First-principles data

crystal	space group	case	method	remark	CBM depth below vacuum [eV]	expt.
thallium monoselenide(101) surface	I4/mcm	d_slab = 5.2 Å	HSE03	doubtful: the cells may differ in a second way, such as a distortion that only some of them made, so their differences needn't come from the stated change	3.79	-
TiSiC2(11-20) surface	P3m1	d_slab = 6.5 Å	RPBE	-	3.25	-
SiSSe	P3m1	sheet, 4 layers	PBE+D3(BJ)	doubtful	4.91	-
β-Sn3N4	P63/m	(0001) surface, 6.9 Å film	LDA	-	5.32	-
GeAsSe	-	Ga_Ge defect (site 2 of 2) in a sheet, substitution level 1/8	HSE03	-	5.82	-
MgTe	Fm-3m	(001) surface, 17.9 Å film	PBE+D3	-	4.33	-
antimony triselenide	Pnma	nanosheet, 1-layer-thick film	PBE+D3	-	4.34	Sb2Se3 (Pnma): electron affinity = 4.15 eV
β-gallium(III) oxide(100) surface	C2/m	d_slab = 18.2 Å	PBEsol	-	5.17	electron affinity = 4 eV (single crystal, (100) face, photoemission spectroscopy)
rhombohedral Bi2Se3	R-3m	sheet, 1 layer	RPBE	-	4.84	-
Si2CGe(100) surface	Pmn2_1	d_slab = 8.5 Å	PBEsol	-	4.50	-
AlGaScN3(11-20) surface	P3m1	d_slab = 4.8 Å	HSE03	-	2.72	-
MgO	Fm-3m	(001) surface, 10.6 Å film	HSE06	-	1.43	MgO (Fm-3m): electron affinity = 1 eV